Simulation summary

monoclinic Sr₂ScTaO₆ (space group C2/c, No. 15), (001) in-plane biaxial strain of +1.5% / MACE-MPA-0 (machine-learned potential) (remark: without LO-TO splitting) / top zone-centre optical mode: 776 cm-1
Ag2TaSbO6 (space group R-3), +5.4% shear strain between [1-100] and [0001] / HSE06@PBE / theoretical Eg: 3.26 eV
B2 RuGa / PET-OMAD-S (machine-learned potential) / G_VRH: 89.58 GPa / Young's modulus (Voigt–Reuss–Hill average): 234.8 GPa / elastic tensor component C11: 296.9 GPa / elastic tensor component C12: 161.2 GPa / elastic tensor component C44: 107.9 GPa / Poisson's ratio (Voigt–Reuss–Hill average): 0.310
GeSb₂SeTe₃, two-dimensional structure, uniaxial strain εxx = +0.5%, x ∥ shortest lattice vector / DFT-LDA (remark: doubtful) / electron affinity: 5.01 eV
orthorhombic MoSnS₄ (space group Cmmm, No. 65) / GGA-PBE / theoretical Eg: 0.00 eV
orthorhombic BaCaTi₂O₆ (space group Amm2, No. 38), -1.5% biaxial strain in (001), no Poisson relaxation / GGA-PBE / conduction-band effective mass: 0.73 mₑ
InGa2AlSb4 (space group Pmm2) / PBE+D3(BJ) (remark: doubtful: it includes the strain energy of another functional's geometry) / E_f: -0.08 eV per atom
2H-AlP / GGA-PBE / elastic tensor component C13: 41.12 GPa / elastic tensor component C33: 168.0 GPa / elastic tensor component C44: 37.42 GPa
hcp Cu / DFT-LDA / lowest Γ-point phonon frequency excluding acoustic modes (imaginary reported as negative): 115.8 cm-1
trigonal Zn₂SSe (space group P3m1, No. 156), (11-20) in-plane biaxial strain of +3% / HSE06@PBE / theoretical minimum vertical band gap: 2.060 eV
monoclinic WMoS₂Se₂ (space group Cm, No. 8), (100) in-plane biaxial strain of -1.5% / PBE+D3(BJ) / theoretical minimum vertical band gap: 1.273 eV; vs lab value: WMoS2Se2 (alloy, P63/mmc): optical gap = 1.74 eV (nanostructure, UV-Vis absorbance)
tetragonal Sr₄FeV₂O₁₀ (space group I4/mmm, No. 139) / r2SCAN meta-GGA / max. atomic spin moment ms: 3.940 Bohr magnetons
orthorhombic Fe₄PtPdNi₂ (space group Pmm2, No. 25) / EAM (force field) / mean atomic volume: 12.1 Å³/atom
Ga3P2Sb (space group P3m1), on the lattice of In3P2Sb / r2SCAN meta-GGA / K0: 19 GPa
trigonal W₃MoS₆Se₂ (space group P3m1, No. 156) / PBE+D3(BJ) / hole eff. mass (directional harmonic avg.): 0.721 mₑ
trigonal LaYO₃ (space group P3m1, No. 156), (10-10) in-plane biaxial strain of -0.5% / GGA-PBEsol / lowest Γ-point phonon frequency excluding acoustic modes (imaginary reported as negative): 120.4 cm-1
CSi3 (space group Pm) / PET-OMAD-S (machine-learned potential) / mean atomic volume: 14.8 Å³/atom
matlockite-type SrFI / LDA (VWN) / conduction-band effective mass: 0.29 mₑ
rhombohedral Ga₂S₃ (space group R-3c, No. 167) / GGA-PBE / unit-cell edge length a: 6.209 angstrom / lattice parameter c: 16.82 angstrom / volumetric mass density: 4.182 g/cc / mean nearest-neighbor separation: 2.414 angstrom / shortest center-to-vertex distance in the Ga coordination polyhedron: 2.414 angstrom / maximum first-shell bond length around gallium: 2.567 angstrom; vs lab value: Ga2S3 (α): density = 3.65 g/cm³
tetragonal TeSe₂ (space group P4₃2₁2, No. 96), (110) in-plane biaxial strain of -1% / HSE03 (remark: doubtful: the step to a band edge, which was taken from another method's bands, may not hold here) / theoretical minimum vertical band gap: 1.278 eV
rhombohedral PbTiSb₂ (space group R3m, No. 160), uniaxially strained by -1.2% along [0001] / GGA-PBE / unit-cell edge length a: 4.653 angstrom / lattice parameter c: 23.38 angstrom / volumetric mass density: 5.668 g/cc / mean nearest-neighbor separation: 2.749 angstrom / shortest center-to-vertex distance in the Sb coordination polyhedron: 2.610 angstrom / maximum first-shell bond length around antimony: 2.741 angstrom
Cu2CdSnO4 (space group P-3m1), -3% uniaxial strain along [1-100], other dimensions held / GGA-PBEsol (remark: doubtful) / net magnetization: 0.07 μB/atom
hexagonal TiMoS₄ (space group P-6m2, No. 187), at a pressure of 6 GPa / r2SCAN+rVV10 / density of states at the Fermi energy: 0.242 states/eV per atom
IrPtSi2 (space group Pmn21), -2.25% uniaxial strain along [010], other dimensions held / GGA-PBEsol / mean nearest-neighbor separation: 2.393 angstrom / shortest center-to-vertex distance in the Pt coordination polyhedron: 2.388 angstrom / maximum first-shell bond length around platinum: 2.976 angstrom
tetragonal MgZn₄O₅ (space group I-4m2, No. 119) / SevenNet-0 (machine-learned potential) / mean atomic volume: 12.4 Å³/atom
tetragonal PrFe₄Ni₅Sn₂ (space group P4/mbm, No. 127) / GGA-PBE / mean atomic volume: 14.3 Å³/atom
monoclinic ZrTi₅N₆ (space group C2/m, No. 12) / GGA-PBEsol / DOS within ~0.4 eV of EF: 0.409 states/eV per atom
monoclinic Fe₆Co₂PtNi₃ (space group Pm, No. 6) / SevenNet-0 (machine-learned potential) / E_f: -0.06 eV per atom
orthorhombic MnFePtNi (space group Pmmm, No. 47) / GGA-PBE / volumetric mass density: 11.54 g/cc / mean nearest-neighbor separation: 2.629 angstrom / unit-cell edge length a: 3.655 angstrom / unit-cell edge length b: 3.780 angstrom / lattice parameter c: 3.798 angstrom / average distance from the Fe site to its 12 nearest neighbors: 2.648 angstrom
orthorhombic ZrTiSi₄ (space group Amm2, No. 38) / PET-OMAD-S (machine-learned potential) / mean atomic volume: 15.1 Å³/atom
orthorhombic In₂SeS (space group Pmn2₁, No. 31) / GGA-PBEsol (remark: doubtful) / lattice parameter c: 4.455 angstrom
rhombohedral Pb₃CdSSe₃ (space group R3m, No. 160) / PET-OMAD-S (machine-learned potential) (remark: without LO-TO splitting) / top zone-centre optical mode: 197 cm-1